DFT (PBEsol) gives Cd4Sr in I4/mmm a bulk modulus of 45 GPa.

hybrid DFT (HSE06) gives SnTa5 in Cmmm a volume of 18.4 Å³/atom.

DFT (r2SCAN) predicts that GaLaMgCa in F-43m has a phonon-limited resistivity at 300 K of 32.1 μΩ cm.

DFT (PBEsol) predicts that VLiBeO4 in I-4 has a volume of 11.1 Å³/atom.

TPSS predicts that WYN3 in R3c has a computed smallest direct gap of 1.786 eV.

r2SCAN+D3(BJ) predicts that AsSeCl in C2/m has a formation energy of -0.42 eV/atom.

PBEsol+SOC gives Ru2TbB2 in I4/mmm (-1.5% strain along the [110] axis, no transverse cell relaxation) a density of states within about 0.2 eV of the Fermi level of 1.678 states/eV per atom, a largest spin moment on one atom of 5.769 μB and a largest orbital moment on one atom, in size of 1.461 μB.

DFT (PBEsol) predicts that HfCaSb in P4/nmm has a bulk modulus of 67 GPa.

MACE-MPA-0 (machine-learned potential) predicts that HfMoCN in P-6 has an elastic constant C44 of 66.44 GPa, a Poisson's ratio (Hill average) of 0.372, a longitudinal speed of sound in a polycrystal of 5.241 km/s, a transverse speed of sound in a polycrystal of 2.366 km/s and an elastic Debye temperature of 348.3 K.

MACE-MPA-0 (machine-learned potential) predicts that Au2K3Br in P4/mmm has a lowest optical phonon at the zone centre (negative if imaginary) of 29.86 cm⁻¹.

optPBE-vdW gives Bi2Te3 in R-3c a volume of 39.6 Å³/atom. When Bi2Te3 (R-3m) is measured, the volume is 33.87 Å³/atom (diffraction).

DFT (PBEsol) gives YAgS2 in P-421m (remark: without LO-TO splitting) a highest zone-center phonon frequency of 324 cm-1.

r2SCAN+SOC predicts that Ga3InPSb3 in P3m1 has a volume of 28.2 Å³/atom.

MACE-MPA-0 (machine-learned potential) predicts that CsNa2RhCl6 in R-3 (remark: without LO-TO splitting) has a highest zone-center phonon frequency of 287 cm-1.

SCAN+rVV10 gives GaAl3O4 in P1 (uniaxial [001] strain of +2.4%) an energy relative to the unstrained cell of 3.520 meV/atom and a uniaxial stress, positive in tension of 3.326 GPa.

hybrid DFT (HSE06) gives Zr2WTaC4 in P2/m a volume of 11.6 Å³/atom.